YScCS (P63mc) by HSE06 -> calculated band gap 0.59 eV
trigonal Co5Ir2Pt3 (P3m1, No. 156) by vdW-DF-cx -> calculated band gap 0.00 eV
monoclinic AlIn3P3As (Pm, No. 6) by PET-OMAD-S (machine-learned potential) -> enthalpy of formation -0.27 eV atom⁻¹
rhombohedral Gd2C (digadolinium carbide) (R-3m, No. 166), -1% strain applied along the [0001] axis by PBEsol+U -> net magnetic moment μ 5.14 Bohr magnetons per atom; vs expt.: unstrained Gd2C (anti-CdCl2-type layered rhombohedral, R-3m): saturation moment per atom 5.2 μB (single crystal, 2 K, vibrating sample magnetometry)
orthorhombic Cu2ZnSiS4 (CZSiS) (Pmn21, No. 31), +1.5% strain applied along the [001] axis by DD-r2SCANH -> calculated smallest direct gap 2.765 eV, optical transition energy (median) 7.295 eV; vs expt.: unstrained Cu2ZnSiS4 (wurtz-stannite, Pmn21): smallest direct gap 3.39 eV (single crystal, E perpendicular to c, extrapolated to 0 K, piezoreflectance)
1T-SnSe2 (P-3m1) by r2SCAN -> strong-absorption onset (α = 10 μm⁻¹) 1.769 eV, reflectivity at 589 nm 35.10 %, RI at 589 nm 3.735, absorption index k at 589 nm 0.775, RI at 193 nm 1.420, absorption index k at 193 nm 2.704; vs expt.: refractive index 3.26 (in the basal plane)
SbAs (Imm2) by HSE12s -> calculated band gap 0.00 eV; vs expt.: SbAs (R3m): band gap 0 eV (metallic, no gap)
PtCo4In (P-6m2) by PBEsol+DMFT -> calculated band gap 0.00 eV